First-principles data

crystal; symmetry; case; measured; method; remark; result
NbSn2Se6; C2/m; at 0.5 GPa; -; TM; -; density of states within about 0.2 eV of the Fermi level 0.227 states/eV per atom
CrTaF6; P4/mmm; P4/mmm order with 33% unlike pairs; -; GGA-PBEsol; doubtful; net moment 0.3 μB/atom
NbMnPd6; P4/mmm; -; -; MACE-MPA-0 (machine-learned potential); -; energy of formation -0.4 eV/atom
Sc2TeS; R3m; +1% biaxial strain in the (10-10) plane; -; r2SCAN meta-GGA; doubtful: the k-mesh, or the interpolation on it, may be too coarse; "density of states within about 0.2 eV of the Fermi level 0.225 states/eV per atom; mean Fermi velocity 2.743 10⁵ m/s"
V2CrC6; P6/mmm; on the lattice of V2CrB6; -; GGA-PBEsol; -; net moment 0.2 μB/atom
Ru3Co2; I4/mmm; -2.4% uniaxial strain along [001]; -; GGA-PBEsol; -; "energy relative to the unstrained cell 6.001 meV/atom; uniaxial stress, positive in tension -6.171 GPa"
FePdS2; P-6m2; -2% uniaxial strain along [0001]; -; MACE-MPA-0 (machine-learned potential); -; volume 15 Å³/atom
Bi2Sb4SeTe8; Cm; -; -; rev-vdW-DF2; -; calculated smallest direct gap 0.168 eV
SrAgZn; P-62m; -; -; HSE12s; -; density of states within about 0.2 eV of the Fermi level 0.565 states/eV per atom
NbAgGe2; P4/nmm; -; -; PET-MAD-S 1.6 (machine-learned potential); -; energy of formation -0.1 eV/atom
LiO2Cl; Cmcm; -; LiO2Cl (P42/ncm): volume = 14.35 Å³/atom (293 K, diffraction); DFT-LDA; doubtful: it relaxed to a cell whose proportions differ from the given one's by over 8%; volume 12 Å³/atom
C10H8Br2F2Sb2Pt; P-1; -; -; r²SCAN+rVV10; -; calculated smallest direct gap 0.352 eV
HfTi2Se6; C2/m; -; -; rev-vdW-DF2; -; density of states within about 0.2 eV of the Fermi level 0.245 states/eV per atom
MnZn3Te4; R3m; spins up-up-down; -; LDA+U; -; "largest spin moment on one atom 4.318 μB; energy relative to the parallel start -8.097 meV per Mn atom"
MoIrCo5Al; Amm2; -1% biaxial strain in the (100) plane; -; MACE-MPA-0 (machine-learned potential); -; "energy relative to the unstrained cell 3.138 meV/atom; mean in-plane stress, positive in tension -4.265 GPa"
BaSrAu3Pb4As; Pmm2; -; -; MS-PBEl; -; density of states within about 0.2 eV of the Fermi level 0.470 states/eV per atom